Calculated properties

monoclinic CoO2 (space group C2/m, No. 12)
functional: r2SCAN+U+rVV10
modulus of rigidity: 43.7 GPa
Young's modulus E: 111 GPa
Poisson ratio: 0.27
crystallographic density Dx: 5.07 g/cm3
bulk modulus of elasticity: 47.9 GPa
AU: 11

hexagonal SrBi (space group P6_3/mmc, No. 194)
functional: r2SCAN+rVV10
modulus of rigidity: 18.0 GPa
Young's modulus E: 45.9 GPa
Poisson ratio: 0.27
crystallographic density Dx: 6.30 g/cm3
bulk modulus of elasticity: 33.6 GPa
AU: 0.52

NiP2Se6 (space group C2)
functional: r2SCAN+rVV10
modulus of rigidity: 13.6 GPa
Young's modulus E: 34.8 GPa
Poisson ratio: 0.27
crystallographic density Dx: 4.68 g/cm3
bulk modulus of elasticity: 22.5 GPa
AU: 5.3

tetragonal BaAg6Sn2 (space group P4/mmm, No. 123)
functional: r2SCAN
modulus of rigidity: 24.4 GPa
Young's modulus E: 64.9 GPa
Poisson ratio: 0.33
crystallographic density Dx: 8.25 g/cm3
bulk modulus of elasticity: 63.7 GPa
AU: 1.5

orthorhombic Y3InP (space group Pnma, No. 62)
functional: r2SCAN+rVV10
modulus of rigidity: 38.9 GPa
Young's modulus E: 97.1 GPa
Poisson ratio: 0.25
crystallographic density Dx: 5.10 g/cm3
bulk modulus of elasticity: 63.4 GPa
AU: 0.61

monoclinic MgZnV2O6 (space group Cm, No. 8)
functional: r2SCAN+U
modulus of rigidity: 34.8 GPa
Young's modulus E: 93.6 GPa
Poisson ratio: 0.35
crystallographic density Dx: 3.64 g/cm3
bulk modulus of elasticity: 93.1 GPa
AU: 2.4

monoclinic Na2Tl2B10O17 (space group C2/c, No. 15)
functional: r2SCAN
modulus of rigidity: 21.9 GPa
Young's modulus E: 50.6 GPa
Poisson ratio: 0.16
crystallographic density Dx: 3.73 g/cm3
bulk modulus of elasticity: 18.6 GPa
AU: 5.7

Ba3Sb (space group Pnma)
functional: r2SCAN+rVV10
modulus of rigidity: 9.8 GPa
Young's modulus E: 24.5 GPa
Poisson ratio: 0.24
crystallographic density Dx: 4.57 g/cm3
bulk modulus of elasticity: 15.3 GPa
AU: 0.55

tetragonal LaPdPtGe2 (space group P4/nmm, No. 129)
functional: r2SCAN
modulus of rigidity: 44.7 GPa
Young's modulus E: 120 GPa
Poisson ratio: 0.34
crystallographic density Dx: 9.99 g/cm3
bulk modulus of elasticity: 128 GPa
AU: 0.45

HgCdGeSe4 (space group I-4)
functional: r2SCAN+rVV10
modulus of rigidity: 18.1 GPa
Young's modulus E: 46.9 GPa
Poisson ratio: 0.30
crystallographic density Dx: 6.31 g/cm3
bulk modulus of elasticity: 37.6 GPa
AU: 1.2

triclinic Fe2NbV3(PO4)6 (space group P1, No. 1)
functional: r2SCAN+U
modulus of rigidity: 54.9 GPa
Young's modulus E: 145 GPa
Poisson ratio: 0.32
crystallographic density Dx: 3.45 g/cm3
bulk modulus of elasticity: 135 GPa
AU: 0.16

tetragonal La4Mo2O11 (space group P4_2/n, No. 86)
functional: r2SCAN+U
modulus of rigidity: 59.0 GPa
Young's modulus E: 154 GPa
Poisson ratio: 0.31
crystallographic density Dx: 6.39 g/cm3
bulk modulus of elasticity: 133 GPa
AU: 0.09

tetragonal Ti5WPd4 (space group P4/mmm, No. 123)
functional: r2SCAN
modulus of rigidity: 35.2 GPa
Young's modulus E: 98.6 GPa
Poisson ratio: 0.40
crystallographic density Dx: 8.91 g/cm3
bulk modulus of elasticity: 163 GPa
AU: 2.1

tetragonal Ir2InB2 (space group I4/mmm, No. 139)
functional: r2SCAN
modulus of rigidity: 71.9 GPa
Young's modulus E: 192 GPa
Poisson ratio: 0.34
crystallographic density Dx: 13.7 g/cm3
bulk modulus of elasticity: 198 GPa
AU: 0.26

monoclinic Mg8RhGe2 (space group C2/m, No. 12)
functional: r2SCAN
modulus of rigidity: 29.4 GPa
Young's modulus E: 75.2 GPa
Poisson ratio: 0.28
crystallographic density Dx: 3.45 g/cm3
bulk modulus of elasticity: 56.7 GPa
AU: 0.96

CuCrS2 (space group R3m)
functional: r2SCAN
modulus of rigidity: 47.4 GPa
Young's modulus E: 123 GPa
Poisson ratio: 0.30
crystallographic density Dx: 4.57 g/cm3
bulk modulus of elasticity: 99.4 GPa
AU: 0.32

La2Pd3CuGe4 (space group P-4m2)
functional: r2SCAN
modulus of rigidity: 41.9 GPa
Young's modulus E: 112 GPa
Poisson ratio: 0.34
crystallographic density Dx: 8.22 g/cm3
bulk modulus of elasticity: 113 GPa
AU: 0.47

trigonal AgZnCrF6 (space group P-31c, No. 163)
functional: r2SCAN+U
modulus of rigidity: 16.9 GPa
Young's modulus E: 46.3 GPa
Poisson ratio: 0.36
crystallographic density Dx: 4.57 g/cm3
bulk modulus of elasticity: 49.3 GPa
AU: 1.2

cubic SrYAgIn (space group F-43m, No. 216)
functional: r2SCAN
modulus of rigidity: 16.3 GPa
Young's modulus E: 44.0 GPa
Poisson ratio: 0.35
crystallographic density Dx: 5.91 g/cm3
bulk modulus of elasticity: 47.6 GPa
AU: 3.4

hexagonal MgNi6Si4 (space group P-6m2, No. 187)
functional: r2SCAN
modulus of rigidity: 55.6 GPa
Young's modulus E: 151 GPa
Poisson ratio: 0.36
crystallographic density Dx: 6.13 g/cm3
bulk modulus of elasticity: 180 GPa
AU: 0.07

rhombohedral ScZr4Te8 (space group R-3m, No. 166)
functional: r2SCAN+rVV10
modulus of rigidity: 31.4 GPa
Young's modulus E: 77.4 GPa
Poisson ratio: 0.23
crystallographic density Dx: 6.25 g/cm3
bulk modulus of elasticity: 47.7 GPa
AU: 0.48

tetragonal CrMnAs (space group P4/nmm, No. 129)
functional: r2SCAN
modulus of rigidity: 38.5 GPa
Young's modulus E: 98.3 GPa
Poisson ratio: 0.28
crystallographic density Dx: 6.25 g/cm3
bulk modulus of elasticity: 71.2 GPa
AU: 0.38

ussingite (Na2AlSi3O8(OH))
functional: r2SCAN
modulus of rigidity: 34.6 GPa
Young's modulus E: 85.8 GPa
Poisson ratio: 0.24
crystallographic density Dx: 2.53 g/cm3
bulk modulus of elasticity: 53.5 GPa
AU: 0.47
measured: density 2.53 g/cm³ (ussingite, calculated from X-ray cell)

Ca2Mg3In (space group R-3m)
functional: r2SCAN
modulus of rigidity: 24.8 GPa
Young's modulus E: 60.3 GPa
Poisson ratio: 0.22
crystallographic density Dx: 2.73 g/cm3
bulk modulus of elasticity: 35.5 GPa
AU: 0.28

monoclinic RbInF4·2H2O (space group C2/c, No. 15)
functional: r2SCAN
modulus of rigidity: 9.7 GPa
Young's modulus E: 25.7 GPa
Poisson ratio: 0.32
crystallographic density Dx: 3.46 g/cm3
bulk modulus of elasticity: 21.8 GPa
AU: 1.1

monoclinic CaCuAg (space group P2_1/c, No. 14)
functional: r2SCAN
modulus of rigidity: 19.4 GPa
Young's modulus E: 52.4 GPa
Poisson ratio: 0.35
crystallographic density Dx: 5.71 g/cm3
bulk modulus of elasticity: 59.2 GPa
AU: 0.62

monoclinic Ta2WSeS5 (space group Cm, No. 8)
functional: r2SCAN+rVV10
modulus of rigidity: 35.7 GPa
Young's modulus E: 88.1 GPa
Poisson ratio: 0.23
crystallographic density Dx: 7.46 g/cm3
bulk modulus of elasticity: 39.8 GPa
AU: 5.9

Hf3IrAl3Si2 (space group P-62m)
functional: r2SCAN
modulus of rigidity: 66.4 GPa
Young's modulus E: 173 GPa
Poisson ratio: 0.31
crystallographic density Dx: 9.69 g/cm3
bulk modulus of elasticity: 147 GPa
AU: 0.69

cubic FeCo (space group Fd-3m, No. 227)
functional: r2SCAN
modulus of rigidity: 109 GPa
Young's modulus E: 276 GPa
Poisson ratio: 0.27
crystallographic density Dx: 8.40 g/cm3
bulk modulus of elasticity: 198 GPa
AU: 0.52
measured: FeCo (wairauite, Pm-3m): density 8.23 g/cm³ (calculated from X-ray cell); FeCo (Pm-3m): bulk modulus 188 GPa (300 K)

monoclinic Pd4Ge3Si (space group Pm, No. 6)
functional: r2SCAN
modulus of rigidity: 55.6 GPa
Young's modulus E: 147 GPa
Poisson ratio: 0.33
crystallographic density Dx: 8.82 g/cm3
bulk modulus of elasticity: 142 GPa
AU: 1.2

orthorhombic Al4Sb2O9 (space group Pbam, No. 55)
functional: r2SCAN
modulus of rigidity: 80.6 GPa
Young's modulus E: 199 GPa
Poisson ratio: 0.23
crystallographic density Dx: 4.68 g/cm3
bulk modulus of elasticity: 124 GPa
AU: 0.31

SrCaMgIn (space group F-43m)
functional: r2SCAN
modulus of rigidity: 19.1 GPa
Young's modulus E: 47.1 GPa
Poisson ratio: 0.23
crystallographic density Dx: 3.49 g/cm3
bulk modulus of elasticity: 29.3 GPa
AU: 2.4